Computed values

At the PBEsol level, Ga$_{4}$InLiSe$_{8}$ (No. 111) shows a bulk modulus K of 34 GPa. According to LDA, NiLa$_{2}$Sb (No. 62) (remark: doubtful: it includes the strain energy of another functional's geometry) has a ΔE$_{f}$ of -0.75 eV per atom. At the r2SCAN level, MoW$_{4}$TaN$_{6}$ (No. 187) shows a ΔE$_{f}$ of -0.40 eV per atom. At the HSE06 level, ordered Zr$_{0.5}$Ti$_{0.5}$O$_{2}$ (No. 109) (under 6 GPa) shows a calculated lowest direct band-gap energy E$_{dir}$ of 4.193 eV. In the lab, Zr0.5Ti0.5O2 (alloy, Pbcn) at ambient pressure shows a band gap of 3.65 eV (diffuse reflectance at room temperature).